| Compound | Symmetry | System | Method | Computed smallest direct gap [eV] | experiment |
|---|---|---|---|---|---|
| MoCeO4Cl | Pc, No. 7 | - | BLYP | 0.23 | - |
| Li3N | P6/mmm | on the r2SCAN structure | G0W0@r2SCAN | 2.52 | - |
| RbH3Se2O6 | P212121, No. 19 | - | HSE06 | 5.83 | optical gap = 4.84 eV (single crystal, 293 K, optical absorption edge) |
| bismuthinite (Bi2S3) | Pnma | - | HSEsol | 1.98 | Bi2S3 (Pnma): smallest direct gap = 1.7 eV (electrodeposited film) |
| Tl4CdI6 (thallium cadmium iodide) | P4/mnc, No. 128 | - | LAK | 2.70 | optical gap = 2.8 eV (at an unstated temperature) |
| Re2O7 (rhenium oxide) | P212121, No. 19 | - | HSEsol | 4.34 | - |
| In2Li2SiSe6 | Cc, No. 9 | geometry from r2SCAN plus rVV10 nonlocal correlation | GLLB-SC | 2.95 | optical gap = 2.54 eV (at an unstated temperature) |
| Na2ZnGe2Se6 | I4/mcm | - | revTPSS | 1.60 | - |
| δ-Y2S3 | - | - | HSE06 | 2.39 | band gap = 2.58 eV (monoclinic) |
| chalcopyrite ZnGeP2 | - | - | HSE06 | 2.06 | smallest direct gap = 2.37 eV (chalcopyrite, 300 K, A transition, pseudodirect material) |
| NaGe3P3 | Pmc21 | - | BEEF-vdW | 1.53 | - |
| Tl2Hg3Se4 (thallium mercury selenide) | C2/c, No. 15 | - | BEEF-vdW | 1.45 | optical gap = 1.57 eV (at an unstated temperature) |
| Cs2CrO4 | Pnma | - | revTPSS | 3.28 | - |
| paratellurite (TeO2) | - | - | HSEsol | 4.24 | smallest direct gap = 3.79 eV (alpha-TeO2 (paratellurite), powder, diffuse reflectance spectroscopy) |
| ZrW2O8 | P213 | - | vdW-DF3-opt2 | 3.71 | optical gap = 4.0 eV (at an unstated temperature) |
| russellite WBi2O6 | - | based on the r2SCAN crystal structure | evGW0 | 3.92 | - |